Simulation summary

Experimentally, the (0001) surface of Ti (P63/mmc) has a work function of 4.45 eV ((0001) face). GGA-PBEsol predicts that a (0001) slab of hexagonal close-packed titanium (slab thickness = 9.3 Å) has a WF of 3.92 eV.

GGA-PBE predicts that a (100)-oriented film of iridium monosilicide (IrSi) (ca. 8 Å thick, outermost silicon exchanged for aluminum) has a WF of 4.49 eV.

GGA-PBEsol gives a (11-20) slab of tin carbide (SnC) [P3m1] (slab thickness = 5.3 Å) a WF of 4.38 eV.

PW91 predicts that a (100) slab of γ-TiCu (slab thickness = 7.8 Å) has a WF of 3.02 eV.